{"formula": "SnAuLi", "sg": "P6_3/mmc", "xc": "r2SCAN", "volume [Å³ per atom]": 19.4, "experiment": "volume 19.01 Å³/atom (diffraction)"}
{"formula": "InScN2", "sg": "Pmmn", "xc": "r2SCAN", "volume [Å³ per atom]": 12.1}
{"formula": "D022 Ni3Mo", "xc": "PBEsol", "volume [Å³ per atom]": 11.4, "experiment": "Ni3Mo (Pmmn): volume 11.90 Å³/atom (diffraction)"}
{"formula": "Sn4Ge7Si", "sg": "P3m1", "xc": "r2SCAN", "volume [Å³ per atom]": 26.5}
{"formula": "Sn7Si", "sg": "R3m", "xc": "HSE06", "volume [Å³ per atom]": 33.1}
{"formula": "Hg2Mg2Te3Se", "sg": "Cm", "xc": "PBEsol", "volume [Å³ per atom]": 32.0}
{"formula": "CdNi4Sc", "sg": "F-43m", "xc": "N12", "volume [Å³ per atom]": 13.1}
{"formula": "Ru4Cr3V", "sg": "Im-3m", "xc": "PBEsol", "volume [Å³ per atom]": 12.9}
{"formula": "WTa7", "sg": "Cmmm", "xc": "EAM (force field)", "volume [Å³ per atom]": 17.7}
{"formula": "Pb6SeTe5", "sg": "C2/m", "xc": "r2SCAN", "volume [Å³ per atom]": 34.0}
{"formula": "AgKTe", "sg": "P6_3/mmc", "xc": "r2SCAN", "volume [Å³ per atom]": 31.8}
{"formula": "LiO2Cl", "sg": "Cmcm", "case": "at 2 GPa", "xc": "rev-vdW-DF2", "volume [Å³ per atom]": 13.0, "experiment": "LiO2Cl (P42/ncm) at ambient pressure: volume 14.35 Å³/atom (293 K, diffraction)"}